Cl2 O8 Sr1 (space group Fddd, no. 70) / r2SCAN+rVV10 / cell volume per atom: 12.3 Å3/atom; vs expt.: Cl2 O8 Sr1 (Pbca): volume = 14.79 Å³/atom (298 K, diffraction)